First-principles data

| Crystal | Symmetry | Case | Method | Result | experiment |
|---|---|---|---|---|---|
| NbN | I4_1md, tetragonal | -1.2% isotropic strain within the (001) plane | CHGNet 0.3.0+D3(BJ) (machine-learned potential) | cell volume per atom 10.8 A^3/atom | unstrained NbN (Fm-3m): volume = 10.52 Å³/atom (diffraction) |
| NaCs2AsBr5Cl | I4mm, tetragonal | - | r2SCAN meta-GGA | E_f -1.54 eV/atom | - |
| Ba2SrLu4O9 | R3 | - | GGA-PBEsol | speed of sound (shear waves, polycrystal) 2.657 km s⁻¹; ΘD (elastic) 354.0 K | - |
| PS2 | C2, monoclinic | - | rVV10 | theoretical density 2.257 g cm⁻³; average nearest-neighbor distance 2.141 Å; unit-cell parameter a 13.90 Å; unit cell dimension b 4.241 Å; mean P-site bond distance (CN = 3) 2.183 Å | - |